| compound | symmetry | system | theory | remark | result | experiment |
|---|---|---|---|---|---|---|
| Cs2K2Cd2Te3Se | C2, monoclinic | - | GGA-PBEsol | without LO-TO splitting | highest Γ-point phonon frequency 228 1/cm | - |
| NaSc2BiO6 | R3, rhombohedral | 8 GPa | revPBE0+SOC | - | mean atomic volume 12.2 A^3/atom | - |
| K2NaAuO | P4/mmm, tetragonal | - | HSE | - | formation energy per atom -0.74 eV/atom | - |
| Cu3Sn | P63/mmc, hexagonal | (11-20) biaxial strain, ε = +3% | r²SCAN+rVV10 | - | mean atomic volume 14.2 A^3/atom | unstrained Cu3Sn (Cmcm): volume 14.29 Å³/atom (293 K, diffraction) |